Tm2C2Te (C2/c), temperature: 300
functional: Boltzmann equation in PET-OMat, on a structure that the potential relaxed and DFT didn't
remark: without scattering by electrons; metallic, and in good metals electrons carry most of the heat; the lattice part leaves out scattering by electrons, so may be too high
lattice thermal conductivity along the b axis at 300 K from the Boltzmann transport equation with a machine-learning potential: 1.16 W/mK
c-axis lattice thermal conductivity at 300 K from the Boltzmann transport equation with a machine-learned potential: 1.42 W/mK

cubic ordered HgSe0.25S0.75 (No. 215)
functional: r²SCAN
formation energy: -0.22 eV atom⁻¹

ScVTe2O8 (P21/c)
functional: r2SCAN+rVV10
atomic volume: 13.6 Å³ per atom
lab value: volume 13.98 Å³/atom (298 K, diffraction)

chalcopyrite BeSiAs2 (No. 122)
functional: r²SCAN
lattice thermal conductivity along the most conductive direction at 300 K (BTE, r2SCAN): 124.28 W/mK

cubic PmMg (No. 221)
functional: r²SCAN
remark: 4f levels left out
theoretical band-gap energy: 0.00 eV

hexagonal Ba5Al5Pb (No. 187)
functional: G0W0 from r2SCAN
G0W0/r2SCAN relative band narrowing at E_F: 0.00 %
occupied band width W_occ (G0W0 starting from r²SCAN): 5.99 eV
Z(E_F) from r2SCAN-based G0W0: 0.688

hexagonal SrAl(BO3)F2 (No. 190)
functional: r²SCAN
density: 3.99 g/cc
energy relative to competing phases: 33 meV atom⁻¹
cohesive energy per atom: 6.15 eV atom⁻¹

monoclinic ordered Cd0.5Zn0.5Te0.25Se0.75 (No. 5)
functional: AMSET without the carriers' screening of phonons (r2SCAN's bands fitted to HSE06's, with spin-orbit coupling)
relative contribution of polar optical phonons to hole scattering in the pure crystal at 600 K: 96 %
thermoelectric power factor (PF) anisotropy ratio, best/worst axis, with hole doping optimized for the best axis (AMSET, T = 600 K): 1.1
AMSET best-axis power factor S²σ at optimal hole doping at 600 K: 10.4 μW/(cm K²)
AMSET electrical conductivity at 600 K for a hole concentration of 10¹⁹ cm⁻³: 23 S/cm
hole drift mobility μ computed using AMSET at a carrier density of 10¹⁹ cm⁻³ and 600 K: 14 cm²/(V s)

orthorhombic LiMnTiO4 (No. 74), gap: HSE06, wavelength: 589, thickness: 50
functional: r2SCAN+U
theoretical Kane energy E_P of the lowest direct interband transition: 0.00 eV

Cu2HgSiSe3S (Cm), temperature: 300
functional: Boltzmann equation in PET-MAD, on a structure that the potential relaxed and DFT didn't
isotropic average of the lattice thermal conductivity κ_l at 300 K from MLP-based BTE calculations: 1.15 W/mK
lattice thermal conductivity along the most conductive direction at 300 K from the Boltzmann transport equation with a machine-learned potential: 1.21 W/mK
smallest principal value of the MLIP-based BTE lattice thermal conductivity tensor at 300 K: 1.03 W/mK
anisotropy factor κ_lat(max)/κ_lat(min) at T = 300 K from the BTE with MLIP force constants: 1.18
κ_L,avg (300 K, isotopically pure, BTE, MLIP): 1.16 W/mK
avg. phonon linewidth/frequency (300 K, BTE, ML potential): 4.57 %

monoclinic Hf2Ti2N3 (No. 12)
functional: r²SCAN
atomic volume: 12.0 Å³ per atom

monoclinic Sn2Te5 (No. 12)
functional: r2SCAN+rVV10
total magnetic moment per atom: 0.00 μB per atom